First-principles data

AgGaS2 (AGS) [Pmn2_1, No. 31], (100) surface, thickness t = 7.8 Å; HSE; theoretical smallest direct gap: 2.757 eV [experiment: bulk AgGaS2 (chalcopyrite, I-42d): band gap 2.64 eV]
KIrS2 [R3m, No. 160]; GGA-PBEsol; theoretical smallest direct gap: 1.283 eV
InSbSe3 [Cmc2_1, No. 36], nanosheet, 2L; HSE06+D3; theoretical smallest direct gap: 1.475 eV [experiment: bulk InSbSe3 (Pnma): band gap 0.92 eV (optical measurement)]
Sr4BiBr5 [C2/m, No. 12]; HISS+SOC; theoretical smallest direct gap: 1.830 eV; hole mass (harmonic mean over directions): 0.512 m_e
CsSrSbBr6 [P312, No. 149]; HSE12; theoretical smallest direct gap: 4.173 eV
LiBaBi [P63/mmc], (11-20) surface, 5.0 Å film; HSE; theoretical smallest direct gap: 0.928 eV
kermesite (antimony oxysulfide); rev-vdW-DF2; theoretical smallest direct gap: 1.151 eV
HgTeSe2 [C2/m, No. 12], nanosheet, 1L; evGW0@r2SCAN; theoretical smallest direct gap: 3.388 eV